First-principles data

HfSnO4 (Cmmm), +2.4% uniaxial strain along [001]
functional: PBEsol
lattice constant a: 6.710 Å
lattice constant b: 6.781 Å
lattice constant c: 3.271 Å
density: 8.059 g/cm³
mean distance to the nearest neighbour: 2.067 Å
shortest distance from Sn to its first shell of neighbours: 2.062 Å

Al5PAs4 (R3m)
functional: PBEsol
volume: 22.4 Å³ per atom

ordered Na0.5Li0.5S (P3m1), biaxial ε∥ = -1.5%, (0001) plane
functional: PBEsol
hole mass (harmonic mean over directions): 1.369 m_e
energy relative to the unstrained cell: 2.821 meV/atom
mean in-plane stress, positive in tension: -1.394 GPa

KTiPBr2 (P-6m2)
functional: PET-MAD-S 1.6 (machine-learned potential)
lowest optical phonon at the zone centre (negative if imaginary): 77.65 cm⁻¹

Al2GaAs3 (I-4m2)
functional: LDA
remark: without LO-TO splitting
highest zone-center phonon: 390 cm⁻¹

Sn2Si3Ge5 (Imm2)
functional: r2SCAN
hole mass (harmonic mean over directions): 0.097 m_e

ZrSSe (P3m1)
functional: optB88-vdW
shear modulus (Hill average): 23.73 GPa
Young's modulus (Hill average): 58.69 GPa
elastic constant C11: 124.1 GPa
elastic constant C12: 27.37 GPa
elastic constant C13: 11.17 GPa

tin antimonide (SnSb) (P6/mmm), 6 GPa
functional: LDA
lowest optical phonon at the zone centre (negative if imaginary): 22.76 cm⁻¹

WTiO4 (Cmmm)
functional: PBE
formation energy: -2.44 eV per atom

In2NAs (Pmn2_1), biaxial ε∥ = +2.4%, (001) plane
functional: PW91
mean in-plane stress, positive in tension: 2.945 GPa

Ag6SiMoO8 (R3)
functional: PET-OMat-S (machine-learned potential)
lowest optical phonon at the zone centre (negative if imaginary): 43.90 cm⁻¹

Cd2SeTe (P3m1), +3% biaxial strain in the (0001) plane, other dimensions held
functional: PBEsol
lowest optical phonon at the zone centre (negative if imaginary): 33.00 cm⁻¹

ordered Al0.25Ga0.75P0.5Sb0.5 (Cm)
functional: r²SCAN+rVV10
calculated band gap: 0.00 eV

intermetallic AgNiSn2 (P-3m1)
functional: PBE
resistivity times mean free path, ρλ (in the basal plane): 9.448 10⁻¹⁶ Ω m²
resistivity times mean free path, ρλ (along c): 16.04 10⁻¹⁶ Ω m²

ordered Mg0.5Zn0.5O (P-4m2)
functional: PBE+U
calculated band gap: 2.35 eV
experiment: Mg0.5Zn0.5O (alloy, P63mc): band gap 4.5 eV (film)

rubidium tantalum vanadium oxide (Rb2TaVO6) (C2/m)
functional: PBE+U
lattice constant a: 9.525 Å
lattice constant b: 8.319 Å
lattice constant c: 8.238 Å
β of the conventional cell: 94.90 °